Ti-Ni-Ga compound TiNiGa [I4mm, tetragonal] by HSE06 hybrid DFT => formation energy from the elements -0.44 eV per atom
L12 HfPt3 by TM => cell volume per atom 15.8 Å³ per atom [experiment: HfPt3 (P63/mmc): volume 15.83 Å³/atom (diffraction)]
ScVF6 [Fm-3m] by vdW-DF-cx (remark: doubtful: the cell and its end members may not have kept one structure) => excess enthalpy over a mechanical mixture of Pm-3m VF3 and Pm-3m ScF3 20.93 meV atom⁻¹
D022 VNi3 by vdW-DF2 => DOS within ~0.2 eV of EF 0.781 states/eV per atom, mean magnitude of the group velocity on the Fermi surface 2.483 10⁵ m/s
Co-Hf-Ga compound Co2HfGa [P4/mmm, tetragonal] by r2SCAN meta-GGA => DOS within ~0.2 eV of EF 0.599 states/eV per atom, mean magnitude of the group velocity on the Fermi surface 3.277 10⁵ m/s
strontium zirconium nitride SrZrN2 [R-3m, rhombohedral] by WC => calculated lowest direct band-gap energy E_dir 0.733 eV
Zn2HgSeTe2 [Cm] by r2SCAN+rVV10 => average electron effective mass 0.06 mₑ
Cd1 S1 Se2 Zn2 [Cm, monoclinic], uniaxially strained by +3% along [100], zero transverse strain by r2SCAN meta-GGA => energy relative to the unstrained structure 7.121 meV atom⁻¹, axial stress under uniaxial loading (tensile positive) 3.185 GPa
barium strontium lead sulfide Ba2SrPbS4 [P2/m, monoclinic], constrained to the Ba2SrPbSe4 lattice by RS-DDH+SOC => calculated bandgap energy 3.08 eV
Al2WMo [Fm-3m] by EAM (force field) (remark: doubtful: the cell is unstable against strain in DFT) => incompressibility 175 GPa
As1 F1 S3 Se2 [P1, triclinic] by r2SCAN+D3(BJ) => calculated lowest direct band-gap energy E_dir 1.235 eV
H1 N1 Pb2 [P-3m1, trigonal] by GGA-PBEsol => incompressibility 52 GPa
Ag1 In1 O8 Te2 [C2/m, monoclinic] by HSE06 hybrid DFT => lowest zone-center optical phonon frequency (negative if imaginary) 35.24 cm⁻¹
Ga2 Li2 S3 Se1 [C2, monoclinic] by r2SCAN meta-GGA => average electron effective mass 0.35 mₑ
In2 Mg1 O6 Si1 [R-3, rhombohedral] by r2SCAN meta-GGA => lattice constant a 5.231 Å, c-axis lattice parameter 12.92 Å, calculated density 6.149 g/cc, ⟨dNN⟩ 1.885 Å
V-Cr-Pt compound VCrPt4 [Pmmm, orthorhombic], uniaxially strained by +3% along [010], zero transverse strain by AM05 => total magnetic moment per atom 0.26 Bohr magnetons per atom
Cu1 Ga1 In1 Na1 Te4 [I-4, tetragonal] by r2SCAN meta-GGA (remark: without LO-TO splitting) => highest-frequency Γ mode without LO–TO splitting 200 cm⁻¹
B1 Na1 O2 [C2/c, monoclinic] by MGGAC => average electron effective mass 0.59 mₑ
ordered Sc0.5Al0.5N [P4/mmm, tetragonal] by DD-PBE0 => calculated bandgap energy 1.40 eV
Mo3 S1 Se5 [P3m1, trigonal] by rVV10 (remark: without LO-TO splitting) => highest-frequency Γ mode without LO–TO splitting 352 cm⁻¹
W2IrPt [P4/mmm] by DFT-LDA => elastic modulus C13 237.2 GPa, elastic modulus C33 616.5 GPa, elastic modulus C44 242.6 GPa, Poisson's ratio (Hill) 0.263, vL (polycrystal) 5.461 km/s, shear sound speed (polycrystalline) 3.095 km/s
Al1 As1 Ga1 Sb1 [R3m, rhombohedral], under biaxial strain of -3% in the (0001) plane, other dimensions fixed by r2SCAN meta-GGA (remark: doubtful: the gap is so narrow that the bands may be crossed or inverted) => calculated lowest direct band-gap energy E_dir 0.034 eV
ScPtPd2 [P4/mmm] by mBEEF => DOS within ~0.2 eV of EF 0.707 states/eV per atom, mean magnitude of the group velocity on the Fermi surface 3.842 10⁵ m/s
Zn-Ga-Al compound Zn2GaAl2 [I4/mmm, tetragonal] by r2SCAN meta-GGA => c-axis resistivity scaling figure of merit (ρ0λ) 15.98 10⁻¹⁶ Ω m²